Calculated properties

1. Cs6OSe2 (P-3m1): LDA electron band mass 0.33 mₑ
2. Pb2SeTe (P4/mmm): GFN1-xTB (tight binding) energy relative to the Imma ordering 27.39 meV/atom
3. LaP2Sc (R-3m): r2SCAN+rVV10 average DOS within approximately ±0.2 eV of the Fermi level 0.091 states/eV per atom
4. O4SiW (Pmmm), Pmm2 chemical order, 50% hetero-pairs: CHGNet 0.3.0 (machine-learned potential) volume per atom 10 Å³/atom
5. N-niobium(V) oxide, ε_biax = -1.5% in the (100) plane: PBEsol electron band mass 0.65 mₑ [experimental value: Nb2O5 (α): electron mass = 4 m_e (oxygen-deficient, n-type, Seebeck effect)]
6. AuClS2 (C222_1), under uniaxial strain of +0.5% in the [100] direction: r2SCAN orientationally averaged effective hole mass (harmonic average) 1.458 mₑ
7. Ba2TcSe4 (I4/mmm): r2SCAN volume per atom 28 Å³/atom
8. BeCd6S3Te4 (R3m): PBEsol volume per atom 28 Å³/atom
9. Cs3PSeS2 (Cc): PET-MAD-S 1.6 (machine-learned potential) volume per atom 36 Å³/atom
10. Ag3Se4Zr (Pc): HSE06 (remark: doubtful: it includes the strain energy of another functional's geometry) ΔEf -0.5 eV atom⁻¹
11. GaLa2N6Sc3 (Pm): GW (G0W0 from r2SCAN) theoretical lowest direct bandgap 0.685 eV
12. Sr2FeTaO6 (Fm-3m): SevenNet-l3i5 (machine-learned potential) volume per atom 13 Å³/atom [experimental value: Sr2FeTaO6 (P21/c): volume = 12.57 Å³/atom (diffraction)]
13. Cu5Pd3Ru (Imm2): SevenNet-0 (machine-learned potential) volume per atom 13 Å³/atom
14. vacancy-ordered double perovskite Br6Rb2Se (Fm-3m): HSE06 unit-cell edge length a 10.74 Å, theoretical density 3.905 g/cm³, average distance from each atom to its closest neighbor 2.839 Å, smallest first-neighbour distance of rubidium 3.801 Å, distance from rubidium to the furthest atom in its first coordination sphere 3.801 Å
15. NbRe3Se6Te2 (P3m1): HSE06+D3(BJ) (remark: doubtful: it includes the strain energy of another functional's geometry) ΔEf -0.3 eV atom⁻¹
16. MnRbSb (P4/nmm), cell parameters taken from RbMnAs: rev-vdW-DF2 (remark: doubtful: this method may have relaxed the cell to another structure than the given one) average distance from each atom to its closest neighbor 2.925 Å, ⟨dNN⟩ (Sb site, 4-fold coordination) 2.649 Å
17. spinel In2NiO4, without spin polarization: PBEsol volume per atom 13 Å³/atom
18. Sn4SiCGe4 (P1), at 4 GPa: r2SCAN distance from carbon to the furthest atom in its first coordination sphere 1.875 Å, relative change in volume ΔV/V0 -4.900 %
19. LaNi7O12 (Im-3), 9 GPa: PBEsol+DMFT theoretical VBM–CBM gap 0.0 eV
20. BiFS (P3m1): r2SCANh theoretical lowest direct bandgap 2.302 eV, median energy of optical transitions 5.398 eV
21. RbNaBa2P2 (P-4m2): PET-OMat-S (machine-learned potential) (remark: without LO-TO splitting) highest-frequency Γ mode without LO–TO splitting 213 cm-1
22. Al3Mg3Ti2 (Pmmm): MACE-MPA-0 (machine-learned potential) shear modulus (VRH average) 53.26 GPa, Young's modulus (Voigt–Reuss–Hill average) 128.1 GPa, Hill-averaged Poisson ratio 0.203, aggregate compressional wave velocity VP 6.972 km/s, vt (polycrystal) 4.258 km/s, θD^el 537.8 K
23. S2Te2VW (P-6m2), ferromagnetic (0001) sheets with alternating magnetization: rev-vdW-DF2 theoretical VBM–CBM gap 0.0 eV
24. Be3ZnTe3S (R3m), Cm order with 50% unlike pairs: HSE06 unit-cell edge length a 7.884 Å, length of lattice vector c 9.644 Å, theoretical density 4.861 g/cm³, average distance from each atom to its closest neighbor 2.309 Å